First-principles data

Within HSE06, wurtzite-derived MoZn3N4 is found to have a cell length a of 6.520 Å, a unit-cell edge length b of 5.642 Å and a length of lattice vector c of 5.303 Å. Experiment gives it a = 6.549, b = 5.673, c = 5.311 Å (295 K, diffraction, on the paper's own axes). The (100) surface of BaLaBi (I4/mmm) (7.4 Å film) was studied in r²SCAN+D4+SOC (remark: doubtful: it includes the strain energy of another functional's geometry), where its γ_surf equals 0.67 J m-2. Within EV93, K2PdCdHgCl8 (Cm) (remark: doubtful) is found to have a reciprocal of the direction-averaged inverse hole effective mass of 7.462 m0. Within PBEsol, the rhombohedral Al3Ag3Co(11-20) surface (R3m) (4.3 Å thick) is found to have a calculated band gap Eg of 0.00 eV. A Sn dopant on a Zr site (Sn_Zr) (17-fold site) in hexagonal Ga3Zr5O (P63/mcm) (1-in-20 replacement) was studied in SOGGA (remark: doubtful: it includes the strain energy of another functional's geometry), where its energy of substitution equals 1.51 eV. Within PBEsol, Zr3SnN (Cmcm) (remark: without LO-TO splitting) is found to have a maximum zone-center phonon frequency (no LO-TO splitting) of 521 cm-1. A Cr dopant on a Ni site (Cr_Ni) in hexagonal barium nickelate (P63mc) (1-in-6 replacement) was studied in PBEsol, where its net magnetic moment of the simulation cell (spin only) equals 2 Bohr magnetons and its maximum local spin moment equals 1.265 Bohr magnetons. A S dopant on an As site (S_As) (site 1 of 2) in monoclinic ordered AlP0.375As0.25Sb0.375 (Cm) (1-in-4 replacement) was studied in HSE06, where its calculated largest energy gap near the Fermi level equals 0.723 eV and its calculated E_LUMO − E_HOMO equals 0.000 eV. tetragonal AlIn2Te4 (I-42m) was studied in PBEsol, where its density of states within about 0.2 eV of the Fermi energy equals 0.321 states/eV per atom, its elastic stiffness coefficient c11 equals 47.56 GPa, its elastic stiffness coefficient c12 equals 15.22 GPa, its elastic stiffness coefficient c13 equals 15.27 GPa, its elastic stiffness coefficient c33 equals 12.33 GPa and its elastic stiffness coefficient c44 equals 14.50 GPa. A Ge dopant on a C site (Ge_C) (site 1 of 3) in moissanite-6H (silicon carbide) (doped with 16.7% germanium) was studied in HSE06, where its calculated E_LUMO − E_HOMO equals 0.000 eV. Within PBEsol, Na substituting for Cr in C15 NbCr2 (Fd-3m) (1 in 16) is found to have a density of states within about 0.4 eV of the Fermi energy of 0.935 states/eV per atom. the tetragonal NiCaPN(100) surface (P4/nmm) (10.9 Å thick) was studied in LDA, where its vacuum work function equals 3.47 eV. Within AM05, the orthorhombic InAuLa(110) surface (Pnma) (8.1 Å thick) is found to have a vacuum work function of 2.92 eV. Within r²SCAN+rVV10, a F dopant on a N site (F_N) (next to 6 Hf) in trigonal ordered Hf1.5Zr0.5N (P-3m1) (1-in-12 replacement) is found to have an energy of substitution of 0.56 eV. The (10-11) surface of W7Ni6 (R-3m) (12.2 Å film) was studied in HSE06, where its calculated band gap Eg equals 0.00 eV. Within HSE06, monoclinic ordered Cd2Zr0.25Ti0.75O4 (P2) (remark: doubtful: it includes the strain energy of another functional's geometry) is found to have a ΔH_mix relative to Cd2TiO4 (P4322) and Cd2ZrO4 (P4322) of 3.656 meV atom⁻¹. Within PBEsol, trigonal Zn3S2Te (P3m1) is found to have an enthalpy of formation of -0.62 eV per atom. the monoclinic Pb3Se2Te(110) surface (P2/m) (11.4 Å thick) was studied in SCAN (remark: doubtful: it includes the strain energy of another functional's geometry), where its γ_surf equals 0.39 J m-2. hexagonal SnPtU (P-62m) was studied in PBEsol, where its volume equals 21.3 Å³/atom. In the lab, SnPtU (F-43m) shows a volume of 24.14 Å³/atom (diffraction). Ga2AlB3As6 (P1) was studied in PBEsol0, where its calculated largest energy gap near the Fermi level equals 1.780 eV and its calculated E_LUMO − E_HOMO equals 1.780 eV. A neutral missing Nb atom (V_Nb) (site 1 of 4) in trigonal Nb2TaCN2 (P3m1) (vs. pure elements, 48 atoms/cell) was studied in PBEsol, where its E_form equals 4.07 eV. A neutral Ti-on-Mo antisite in TiTaMo2Co12 (P-6m2) (48-atom cell) was studied in HSE06, where its density of states within about 0.4 eV of the Fermi energy equals 0.443 states/eV per atom. Within r²SCAN, a neutral missing Ge atom (V_Ge) (next to 4 S, 1 Se and 1 Te) in monoclinic ordered GeS0.4Se0.4Te0.2 (Cm) (vs. pure elements, 30 atoms/cell) (remark: doubtful: it includes the strain energy of another functional's geometry) is found to have an E_form of -0.08 eV. B3PAsSb (Cm) was studied in MACE-MPA-0 (machine-learned potential), where its Debye characteristic temperature from elastic data equals 479.5 K.